Computed values

DFT-PBEsol gives BrCa₃Cl₂Sb in P4/mmm (remark: without LO-TO splitting) an ω_max(Γ) of 266 cm^-1. DFT-PBEsol gives BiCuSn in F4̄3m (remark: without LO-TO splitting) an ω_max(Γ) of 112 cm^-1. SevenNet-0+D3(BJ) (machine-learned potential) predicts that ScSb2Se2S2Br in C2/m (remark: without LO-TO splitting) has an ω_max(Γ) of 282 cm^-1. PET-OMat-S (machine-learned potential) gives CuRhTa₂ in P4/mmm (remark: without LO-TO splitting) an ω_max(Γ) of 194 cm^-1. DFT-PBEsol predicts that Ag₂CdSe₄Si in I4̄2m (-1% uniaxial strain along [001]) (remark: without LO-TO splitting) has an ω_max(Γ) of 398 cm^-1. DFT (r2SCAN) predicts that AlAs₂Ga₂P in I4̄m2 (+1% uniaxial strain along [100]) (remark: without LO-TO splitting) has an ω_max(Γ) of 392 cm^-1. SevenNet-l3i5 (machine-learned potential) gives Ba2OBrI in C2/m (remark: without LO-TO splitting) an ω_max(Γ) of 393 cm^-1. rVV10 predicts that BiS₂Te in C2 (remark: without LO-TO splitting) has an ω_max(Γ) of 280 cm^-1. DFT-PBEsol predicts that Ba₂N₄TiZr in I4̄ (remark: without LO-TO splitting) has an ω_max(Γ) of 805 cm^-1. PET-OMat-S (machine-learned potential) gives GaGeZn₄ in Pmmm (remark: doubtful: it relaxed to a cell whose proportions differ from the given one's by over 8%; without LO-TO splitting) an ω_max(Γ) of 206 cm^-1. hybrid DFT (HSE06) predicts that CCrFe₂Sn in P4/mmm (-1.5% uniaxial strain along [001]) (remark: doubtful; without LO-TO splitting) has an ω_max(Γ) of 582 cm^-1. DFT-PBEsol gives AgIn₄Ni in P4/mmm (remark: without LO-TO splitting) an ω_max(Γ) of 188 cm^-1. SevenNet-0 (machine-learned potential) predicts that ordered Sn₀.₁₂₅Ge₀.₁₂₅Si₀.₇₅ in Pmm2 (+1.5% shear strain between [010] and [001]) (remark: without LO-TO splitting) has an ω_max(Γ) of 420 cm^-1. HSEsol predicts that wolframite-type MoNiO₄ (remark: not the ground state; without LO-TO splitting) has an ω_max(Γ) of 908 cm^-1. As measured, it has a highest zone-centre phonon of 852 cm⁻¹ (polycrystal, 295 K, Raman spectroscopy). DFT-PBEsol gives As₂In₃NaTe₂ in P4̄m2 (remark: without LO-TO splitting) an ω_max(Γ) of 217 cm^-1. PET-OMat-S (machine-learned potential) predicts that TiBiS2 in P-6m2 (+3.6% shear strain between [11-20] and [0001]) (remark: without LO-TO splitting) has an ω_max(Γ) of 373 cm^-1. DFT-PBEsol predicts that AuRbSeTe₂ in C2/c (remark: without LO-TO splitting) has an ω_max(Γ) of 190 cm^-1. DFT-PBEsol predicts that Cd₂OS in Pnma (remark: without LO-TO splitting) has an ω_max(Γ) of 491 cm^-1. MACE-MPA-0 (machine-learned potential) gives Au₅Nb in Cmmm (-2.4% uniaxial strain along [001]) (remark: doubtful: it relaxed to a cell whose proportions differ from the given one's by over 8%; without LO-TO splitting) an ω_max(Γ) of 147 cm^-1. hybrid DFT (HSE06) gives AgRbS₄Sb₂ in C2 (on the lattice of RbKSb2S4) (remark: doubtful: a control may not isolate what it is meant to, or may not be quite as described; without LO-TO splitting) an ω_max(Γ) of 346 cm^-1. hybrid DFT (HSE06) predicts that CaNi3ZnAl in P2/m (remark: without LO-TO splitting) has an ω_max(Γ) of 352 cm^-1. DFT (r2SCAN) predicts that CrNb₃V₂ in Cmmm (+2.4% biaxial strain in the (001) plane) (remark: without LO-TO splitting) has an ω_max(Γ) of 261 cm^-1. HISS gives ordered Ba₂Mg₀.₅Cd₀.₅ in P4/mmm (remark: without LO-TO splitting) an ω_max(Γ) of 158 cm^-1. PET-OMAD-S+D3(BJ) (machine-learned potential) gives LiMgP in R3̄m (remark: without LO-TO splitting) an ω_max(Γ) of 399 cm^-1.